{"formula": "Sc₂LuY₃O₉", "sg": "P3m1", "xc": "PBEsol", "V/N [A^3/atom]": 12.3}
{"formula": "MoSrSe₃", "sg": "Pm3̄m", "xc": "PET-MAD-S 1.6 (machine-learned potential)", "V/N [A^3/atom]": 24.8}
{"formula": "C₇F₉N", "sg": "Fdd2", "xc": "r2SCAN+D3(BJ)", "crystallographic density D_x [g/cm³]": 2.115, "mean nearest-neighbour distance [angstrom]": 1.329, "lattice parameter along the a axis [angstrom]": 15.25, "unit-cell edge length b [angstrom]": 15.81, "c-axis lattice parameter [angstrom]": 7.009, "average first-shell bond length around the F site [angstrom]": 1.334}
{"formula": "VCu₂NaTe₄", "sg": "P4̄2m", "xc": "LDA", "electron effective mass [m0]": 1.91}
{"formula": "KBrI₆", "sg": "R3̄m", "xc": "HSE06", "remark": "doubtful: it includes the strain energy of another functional's geometry", "E_form [eV atom⁻¹]": -0.55}
{"formula": "Zn3Hg5Se4Te4", "sg": "P3m1", "case": "Cm order with 50% unlike pairs", "xc": "Stillinger-Weber (force field)", "G_VRH [GPa]": 20.04, "Hill Young's modulus E_H [GPa]": 53.42, "relative energy vs. the Cm ordering with 58% heteroatomic pairs [meV atom⁻¹]": -11.06, "Poisson's ratio (Hill)": 0.333, "polycrystalline longitudinal sound velocity [km/s]": 3.314, "shear sound speed (polycrystalline) [km/s]": 1.658}
{"formula": "ZrTaCa₂O₆", "sg": "R3", "xc": "OFR2", "DOS within ~0.2 eV of E_F [states/eV per atom]": 0.295}
{"formula": "C₈O₄Te₂", "sg": "Pca2₁", "xc": "rVV10", "lowest zone-centre optic mode frequency (negative when imaginary) [cm-1]": 23.88}
{"formula": "Fe9Al2Si", "sg": "P-3m1", "xc": "PBEsol", "net magnetic moment μ [μ_B/atom]": 1.66}
{"formula": "In5As2Sb3", "sg": "R3m", "xc": "r2SCAN+D3(BJ)", "remark": "doubtful: it includes the strain energy of another functional's geometry", "E_form [eV atom⁻¹]": -0.25}
{"formula": "Sc₅SeP₄", "sg": "R3̄m", "xc": "r2SCAN", "crystallographic density D_x [g/cm³]": 3.713, "mean nearest-neighbour distance [angstrom]": 2.637, "lattice parameter along the a axis [angstrom]": 3.778, "c-axis lattice parameter [angstrom]": 46.41, "average of the 6 shortest interatomic distances from the P site [angstrom]": 2.646}
{"formula": "Fe3Ge", "sg": "Pm-3n", "xc": "SCAN", "reflectance R at λ = 589 nm [%]": 62.63, "n(589 nm)": 3.505, "imaginary part of the refractive index at 589 nm": 4.150, "n(193 nm)": 1.988, "imaginary part of the refractive index at 193 nm": 2.163}
{"formula": "TlSe-type In₀.₅Ga₀.₅Se", "sg": "I4/mcm", "case": "+0.8% uniaxial strain along [110]", "xc": "HSE06", "V/N [A^3/atom]": 26.4}
{"formula": "orthorhombic palladium monosilicide", "case": "at 4.5 GPa", "xc": "r2SCAN", "DOS within ~0.2 eV of E_F [states/eV per atom]": 0.229}
{"formula": "Al₈Ni₂PtIrW₄", "sg": "Fmm2", "xc": "v2-sregTM", "reflectance R at λ = 589 nm [%]": 55.49, "n(589 nm)": 3.241, "n(193 nm)": 1.964, "imaginary part of the refractive index at 193 nm": 2.254}
{"formula": "BaGe4O9", "sg": "P321", "case": "+0.8% biaxial strain in the (11-20) plane", "xc": "PBEsol", "V/N [A^3/atom]": 13.4, "experiment": "unstrained BaGe4O9 (P3): volume 13.17 Å³/atom (diffraction)"}